| formula | space group | system | theory | remark | theoretical band gap [eV] | experimental value |
|---|---|---|---|---|---|---|
| Cu₂AsBr | P3m1 | under uniaxial strain of +3% in the [112̄0] direction | GGA-PBE | - | 0.00 | - |
| Zn₄InGaO₇ | P6₃/mmc | (0001) biaxial strain, ε = +2.4% | GGA-PBE | - | 0.92 | Zn4InGaO7 (amorphous): optical gap 2.85 eV (298 K, nominal target composition, film Zn content differs, Tauc plot) |
| CsBaI₃ | Pm3̄m | - | GW (G0W0@LDA) | - | 5.26 | - |
| AlBP₂ | P3̄m1 | in the AlBAs₂ lattice | LDA | - | 0.00 | - |
| spinel MgGa₂O₄ | - | (001) biaxial strain, ε = -2% | GGA-PBE | - | 3.13 | - |
| ZrGe₂N₄ | R3m | - | HSE06 | - | 1.84 | - |
| pre-perovskite PbTiO₃ | I4/m | (001) biaxial strain, ε = +3% | GGA-PBEsol | - | 2.32 | - |
| Zr₇C₃N₄ | C2/m | (001) biaxial strain, ε = -1.6% | GGA-PBEsol | - | 0.00 | - |
| Cu₂ZnSnS₄ | I4̄ | [001], [110] shear strain component = +1.5% | GGA-PBEsol | doubtful: the gap is so narrow that the bands may be crossed or inverted | 0.12 | - |
| Al₂PAs | P3m1 | (0001) biaxial strain, ε = +2% | HSE06@PBE | - | 1.99 | - |
| Sc₂InAlO₆ | P6̄m2 | in the Sc₂YAlO₆ lattice | vdW-DF-cx | - | 2.24 | - |
| Cs₂SnI₆ double perovskite | - | under uniaxial strain of +2% in the [001] direction | GGA-PBE | - | 0.23 | - |
| Ga₄PAs₃ | Amm2 | (001) biaxial strain, ε = +3% | GW (G0W0@PBE) | - | 1.02 | Ga4PAs3 (alloy, F-43m): band gap 1.72 eV (film, photoluminescence) |
| MnFe₂Pt₉ | P4/mmm | in the MnFe₂Ni₉ lattice | LDA | - | 0.00 | - |
| CuAu-ordered GaAlN₂ | - | - | PW91 | - | 2.66 | - |
| wurtzite AlSb | P6₃mc | - | HSEsol | - | 1.64 | AlSb (phase not stated): band gap 1.6 eV (indirect, conduction minimum at X) |
| BaTiO3 | Amm2 | +0.5% biaxial strain in the (001) plane | GGA-PBE | - | 2.34 | BaTiO3 (P4mm): band gap 3.3 eV (n-type) |
| YScAl₂N₄ | P2/m | (001) biaxial strain, ε = -1.5% | GW (G0W0@PBE) | - | 1.39 | - |
| MnS | Cmc2₁ | in the MnSe lattice | r²SCAN0 | - | 4.72 | - |
| HfSn₃O₈ | P4̄m2 | under an applied pressure of 4 GPa | HSE06@PBE | - | 2.67 | - |
| In₂Ga₆Te₃Se₅ | P3m1 | [11̄00], [0001] shear strain component = +3.6% | GLLB-SC | - | 1.06 | - |
| In₄Al₂As₃Sb₃ | P3m1 | under uniaxial strain of +1.6% in the [112̄0] direction | TPSS | - | 0.00 | - |
| Zr5SiN8 | F-43m | - | GGA-PBE | - | 0.73 | - |
| B2 CsCl | - | (001) biaxial strain, ε = -0.75% | HSE06 | - | 6.74 | unstrained CsCl (CsCl type, Pm-3m): band gap 8.3 eV (mostly low-temperature values) |